First-principles data

Pd6GeSi2 (space group P-62m) (ε_[11-20] = +0.5%, uniaxial) was studied in SevenNet-0 (machine-learned potential), where its strain energy E_s equals 0.047 meV per atom and its applied uniaxial stress (σ > 0 for tension) equals 0.184 GPa.
SnAuZnLi (space group F-43m) (P = 6 GPa) was studied in WC, where its density of states N(E) averaged over approximately E_F ± 0.2 eV equals 0.221 states/eV per atom and its Fermi-surface average of v_F equals 10.77 10⁵ m/s.
Within DFT-LDA, Al4ZnPt (space group I422) is found to have a formation energy of -0.40 eV per atom.
Within PET-MAD-S 1.6 (machine-learned potential), Mo3HfN4 (space group P2/m) is found to have a formation energy of -0.79 eV per atom.
BaCsI3 (space group Pm-3m) (using the CsPbI3 cell parameters) was studied in GGA-PBE, where its compression modulus equals 23 GPa.
ordered GeS0.125Se0.875 (space group Pm) was studied in rev-vdW-DF2, where its a equals 8.734 angstrom, its b lattice parameter equals 3.872 angstrom, its c equals 11.01 angstrom, its theoretical density equals 5.199 g/cm^3, its mean nearest-neighbour distance equals 2.563 angstrom and its lattice parameter β (conventional cell) equals 90.15 °.
In experiments on AgGaSe2 (I-42d), the highest zone-centre phonon is 254.8 cm⁻¹ (Raman scattering). chalcopyrite AgGaSe2 (space group I-42d) was studied in r2SCAN meta-GGA (remark: without LO-TO splitting), where its highest phonon wavenumber at q = 0 (without LO–TO splitting) equals 246 cm^-1.
indium(II) telluride (space group P6_3/mmc) was studied in r2SCAN+D3(BJ)-ATM, where its frequency of the lowest Γ-point optical mode (negative values denote imaginary frequencies) equals 14.63 cm^-1.
ZnPbSeTe (space group R3m) was studied in GGA-PBE, where its atomic volume equals 29.6 Å3/atom.
Mn2Na3F7 (space group I4/mmm) was studied in PBE+U, where its formation energy equals -2.89 eV per atom.
Zn2CdMgSe4 (space group Cm) was studied in PW91, where its m_h* (harmonic average over directions) equals 0.303 mₑ.
Within HSEsol, half-Heusler PtHfGe is found to have a calculated minimum direct band gap of 1.821 eV.
When ZnTe (F-43m) is measured, the volume is 28.22 Å³/atom (diffraction). rock salt zinc telluride (space group Fm-3m) was studied in GGA-PBEsol, where its atomic volume equals 22.5 Å3/atom.
Within DFT-LDA, a nanosheet of Sb3InSe2Te4 (ε_yy = +1.5%, other strain components zero, y in-plane and ⊥ shortest lattice vector) (remark: doubtful) is found to have an electron affinity of 4.83 eV.
Within GW (G0W0@PBE), Mg4ZrN4 (space group P-43m) is found to have a calculated minimum direct band gap of 3.688 eV.
Within PBE+D3(BJ), HfSSe (space group P2/m) (+3% biaxial strain parallel to (100)) is found to have a frequency of the lowest Γ-point optical mode (negative values denote imaginary frequencies) of 52.86 cm^-1.
Within DFT-LDA, Ge2SbGaS5 (space group P3m1) is found to have an atomic volume of 19.4 Å3/atom.
Pb2NbZrO6 (space group Fm-3m) (+1% uniaxial strain along [110]) was studied in r2SCAN+rVV10, where its atomic volume equals 13.8 Å3/atom.
Within LAK, Fe2PtNi (space group Pmmm) is found to have a density of states N(E) averaged over approximately E_F ± 0.2 eV of 0.546 states/eV per atom, a Fermi-surface average of v_F of 4.912 10⁵ m/s, a spin polarization P close to the Fermi level of -54.75 % and a maximum spin magnetic moment on a single atom of 3.101 μ_B.
NiPdCo6 (space group Pm) was studied in EAM (force field), where its atomic volume equals 11.7 Å3/atom.
When CO2 (Pa-3) is measured, the volume is 14.82 Å³/atom (150 K, diffraction). carbon dioxide (space group P4_2/mnm) was studied in PET-MAD-S 1.6 (machine-learned potential), where its atomic volume equals 10.2 Å3/atom.
Within rev-vdW-DF2, Mo3WSTe7 (space group Pm) is found to have a density of states N(E) averaged over approximately E_F ± 0.4 eV of 0.346 states/eV per atom.
Within r2SCAN+D3(BJ), distrontium silicide (space group Fm-3m) (using the Ca2Si cell parameters) is found to have a compression modulus of 62 GPa.
Within PET-OMAD-S+D3(BJ) (machine-learned potential), cuprite (dicopper oxide) (+1.5% biaxial strain parallel to (001)) is found to have a strain energy E_s of -0.223 meV per atom and a mean in-plane stress σ_∥ (positive = tensile) of -0.183 GPa.
Within GGA-PBE, InNi6Y12 (space group Im-3) is found to have a net magnetization of 0.00 μB/atom.
GaIn5PAs5 (space group P3m1) (+1.5% biaxial strain parallel to (0001)) was studied in TPSS (remark: doubtful: the gap is so narrow that the bands may be crossed or inverted), where its calculated E_gap equals 0.07 eV.
In experiments on unstrained Ni3Sn2S2 (R-3m), the volume is 16.25 Å³/atom (diffraction). shandite-type Ni3Sn2S2 (space group R-3m) (+0.5% biaxial strain in the (10-10) plane) was studied in GGA-PBEsol, where its atomic volume equals 15.9 Å3/atom.
Within DFT-LDA, calcium subnitride (space group R-3m) (P = 4.5 GPa) is found to have a density of states N(E) averaged over approximately E_F ± 0.2 eV of 0.333 states/eV per atom and a Fermi-surface average of v_F of 4.155 10⁵ m/s.
When unstrained TiO2 (rutile, P42/mnm) is measured, the smallest direct gap is 3.2 eV. rutile (titania) (+0.75% biaxial strain parallel to (001)) was studied in HSEsol, where its calculated minimum direct band gap equals 3.355 eV.
nickel monosilicide (space group P6_3/mmc) was studied in r2SCAN meta-GGA, where its density of states N(E) averaged over approximately E_F ± 0.2 eV equals 0.424 states/eV per atom and its Fermi-surface average of v_F equals 7.291 10⁵ m/s.
Ge2Pb5C (space group Pm) was studied in GGA-PBE, where its density of states N(E) averaged over approximately E_F ± 0.2 eV equals 0.410 states/eV per atom.
Within GGA-PBEsol, ordered Sn0.75Ge0.25Te (space group R3m) (+2.4% biaxial strain parallel to (10-10)) is found to have a calculated E_gap of 0.00 eV.